r2SCAN run on half-Heusler CdLiAs finished: formation energy from the elements = -0.6 eV atom⁻¹
r2SCAN run on Pd5Se8 (space group #216) finished: formation energy from the elements = -0.3 eV atom⁻¹
r²SCAN+U run on V4Mn3GdO12 (space group #148) finished: formation energy from the elements = -2.5 eV atom⁻¹
r2SCAN run on Nb2Se3 (space group #11) finished: formation energy from the elements = -1.0 eV atom⁻¹
r²SCAN+U run on AgFeS2O8 (space group #12) finished: formation energy from the elements = -1.4 eV atom⁻¹
r2SCAN run on LiTaO3 (space group R-3c) finished: formation energy from the elements = -2.9 eV atom⁻¹; vs experimental value: LiTaO3 (hexagonal, R3c): formation enthalpy = -1419.2 kJ/mol, or -2.9418 eV/atom (298 K)
r2SCAN run on VSrAsO6 (space group #163) finished: formation energy from the elements = -2.3 eV atom⁻¹
r²SCAN+rVV10 run on AgInTe2 (space group P-4m2) finished: formation energy from the elements = -0.3 eV atom⁻¹; vs experimental value: AgInTe2 (I-42d): formation enthalpy = -115.1 kJ/mol (powder, 298 K, solid-state EMF at 420-489 K)
r2SCAN run on Zr2TiO6 (space group P42/mnm) finished: formation energy from the elements = -3.5 eV atom⁻¹
r²SCAN+U run on TiMnCa2O6 (space group #14) finished: formation energy from the elements = -3.0 eV atom⁻¹
r²SCAN+U run on W2CaO6 (space group #1) finished: formation energy from the elements = -2.4 eV atom⁻¹
r2SCAN run on dihafnium nitride (Hf2N) (space group #164) finished: formation energy from the elements = -1.4 eV atom⁻¹